Computed values

## tetragonal RhSn₄ (P4/nbm)
hybrid DFT (HSE06) results
calculated band gap: 0.00 eV

## (11-20)-oriented hexagonal Ti₂PBi surface (P6₃/mmc), 9.1 Å thick
DFT (r2SCAN) results
average nearest-neighbour interatomic distance: 2.492 Å
z_max − z_min of the slab's atomic positions: 8.026 Å
shortest interatomic distance d_min: 2.341 Å

## (100)-oriented orthorhombic La₃B₄ surface (Immm), 7.9 Å thick
DFT (PBEsol) results
work function Φ: 2.67 eV

## (101)-oriented tetragonal Lu₂MoO₆ surface (I-42m), 15.4 Å thick
mBEEF results
calculated band gap: 3.50 eV

## (110)-oriented tetragonal MgY₂Au surface (P4/mmm), 10.4 Å thick
DFT (PBEsol) results
work function Φ: 3.60 eV

## tetragonal TaMnPd₆ (P4/mmm), Hf at the Ta position, sublattice concentration 1/4
PBEsol+DMFT results
largest long-lived d-shell local moment in the paramagnetic state: 4.129 Bohr magnetons
largest instantaneous d-shell magnetic moment: 4.202 Bohr magnetons

## Zr2TiIr2RhIn3 (Amm2)
r²SCAN+SOC results
remark: doubtful: the average over energy may be far from the value at the Fermi level itself, and can even change the other way
average DOS within approximately ±0.4 eV of the Fermi level: 0.427 states/eV per atom

## tetragonal MnPd₆Bi (P4/mmm)
DFT (PBEsol) results
average DOS within approximately ±0.4 eV of the Fermi level: 0.675 states/eV per atom
electron spin polarization in an energy window around E_F: 10.28 %
largest single-site spin moment (m_max): 3.900 Bohr magnetons

## orthorhombic ordered Ge₀.₆Si₀.₄ (Imm2), Sn at the Si position (site 2 of 4), sublattice concentration 1/20
SOGGA results
remark: doubtful: it includes the strain energy of another functional's geometry
substitution energy: 0.26 eV

## VOF2 (Imm2), sheet, 1 layer
r²SCAN+D3(BJ) results
ionization potential (IP): 7.33 eV

## orthorhombic K₂As₃ (Fmmm), neutral K vacancy defect (8-fold site), 30-atom simulation cell
hybrid DFT (HSE06) results
calculated maximum gap around the Fermi energy: 0.858 eV
calculated energy separation between the highest filled and lowest empty states: 0.000 eV

## hexagonal MnAl₅ (P-62m), neutral O in an interstitial position, Mn-rich limit, 36-atom supercell
DFT (LDA) results
remark: doubtful: it includes the strain energy of another functional's geometry
defect formation enthalpy ΔH_f: -3.07 eV

## tetragonal CaRu₂P₂ (I4/mmm), neutral Ca vacancy defect, 25-atom supercell, elemental reference states
DFT (PBEsol) results
defect formation enthalpy ΔH_f: 3.29 eV

## rhombohedral Fe₃B₇O₁₃Cl (R3c), neutral B vacancy defect (site 3 of 3), 48-atom simulation cell
r²SCAN+rVV10 results
cell spin magnetic moment: 27 Bohr magnetons
largest single-site spin moment (m_max): 3.712 Bohr magnetons

## (10-10)-oriented trigonal PtCu₄Ga surface (P-3m1), 7.2 Å thick
DFT (PBEsol) results
E_surf: 1.24 J/m^2

## orthorhombic MnCoGe (Pnma)
DFT (PBEsol) results
electron spin polarization in an energy window around E_F: -29.37 %
largest single-site spin moment (m_max): 3.012 Bohr magnetons
experimental value: ordered moment 3.54 μB (for Mn, 1.2 K, neutron powder diffraction)